ZrWS₃Se (P3m1, trigonal); r²SCAN; density of states within about 0.4 eV of the Fermi level 0.198 states/eV per atom
YCl₃ (C2/m, monoclinic), nanosheet, 2L; r²SCAN+D3(BJ) (remark: doubtful); hole mass (harmonic mean over directions) 4.676 m_e
AuRb (Pm3̄m, cubic); GGA-PBEsol; lattice constant a 4.029 Å; vs experimental value: a = 4.098 Å (293 K, diffraction)
PtIrMo₆ (Pm3̄, cubic), neutral missing iridium atom (VIr), 32-atom host supercell; GGA-PBEsol; density of states within about 0.4 eV of the Fermi level 0.982 states/eV per atom